DFT results

| Compound | Space group | System | experiment | Functional | Mean atomic volume [Å³ per atom] |
|---|---|---|---|---|---|
| cesium sodium antimonide CsNa2Sb | Fm-3m | - | - | HSEsol | 32 |
| copper vanadium oxide CuV2O6 | P-1 | -1.6% (001) biaxial strain | - | PET-OMat-S (machine-learned potential) | 13 |
| Te | R-3 | P = 2 GPa | Te (P3221) at ambient pressure: volume 33.77 Å³/atom (diffraction) | DFT-r2SCAN | 33 |
| indium zirconium telluride In4ZrTe4 | P-1 | uniaxial strain ε = -1% along [001] | - | PET-OMAD-S+D3(BJ) (machine-learned potential) | 28 |